First-principles data

ZnTiF6 [C2/m] by DFT-r2SCAN => volume 13.6 Å³ per atom
CoPtSi4 [P4/mmm], at 3 GPa by BLYP => volume 15.2 Å³ per atom
TaRu2Al [I-4m2] by DFT-r2SCAN => volume 14.7 Å³ per atom
CuGe2P3 [Cm] by DFT-PBEsol => volume 19.0 Å³ per atom
silicon monophosphide [R-3m], at 3 GPa by optPBE-vdW => volume 19.7 Å³ per atom [lab value: SiP (Cmc21) at ambient pressure: volume = 20.64 Å³/atom (293 K, diffraction)]
Fe2BiSbO8 [Immm], +0.8% uniaxial strain parallel to [100] by DFT-HSE06 => volume 11.5 Å³ per atom
TiPt4Al3 [P4/mmm] by r2SCAN+SOC => volume 14.8 Å³ per atom
CuAgIn [Cc] by DFT-r2SCAN => volume 17.2 Å³ per atom
Ca4TeSe3 [R-3m] by DFT-r2SCAN => volume 27.6 Å³ per atom
MAX-phase niobium gallium carbide by OFR2 => volume 14.3 Å³ per atom
Fe4HfSi3 [P4/mmm] by MS2 => volume 11.3 Å³ per atom
Pb4SSeTe2 [P3m1] by r2SCAN+SOC => volume 39.4 Å³ per atom
SrZnGa2O5 [C2] by r2SCAN+D4 => volume 12.7 Å³ per atom
Ca2AlSbO6 [C2/m] by SevenNet-0+D3(BJ) (machine-learned potential) => volume 11.1 Å³ per atom
copper indium selenide [P3m1] by PET-OMat-S (machine-learned potential) => volume 25.4 Å³ per atom [lab value: CuInSe2 (I-42d): volume = 24.30 Å³/atom (293 K, diffraction)]
ZrV2B2 [I4/mmm] by SevenNet-0 (machine-learned potential) => volume 11.5 Å³ per atom
FrLiZnPo2 [I-4m2] by DFT-r2SCAN => volume 34.8 Å³ per atom
K3YNb2O8 [P-3m1] by r2SCAN+D3(BJ)-ATM => volume 17.3 Å³ per atom
CdZn3Se3Te [P3m1] by BEEF-vdW => volume 27.1 Å³ per atom
GaAl3PAs3 [R3m] by GFN1-xTB (tight binding) => volume 22.0 Å³ per atom
chalcopyrite silver selenogallate [I-42d], +2.4% uniaxial strain parallel to [110] by DFT-r2SCAN => volume 25.0 Å³ per atom [lab value: unstrained AgGaSe2 (I-42d): volume = 24.42 Å³/atom (diffraction)]
HgZnSSe [Pmm2] by DFT (LDA) => volume 23.1 Å³ per atom
AuBiAs [P3m1] by DFT-PBEsol => volume 23.1 Å³ per atom
Be4IrAl [F-43m] by DFT-r2SCAN => volume 9.4 Å³ per atom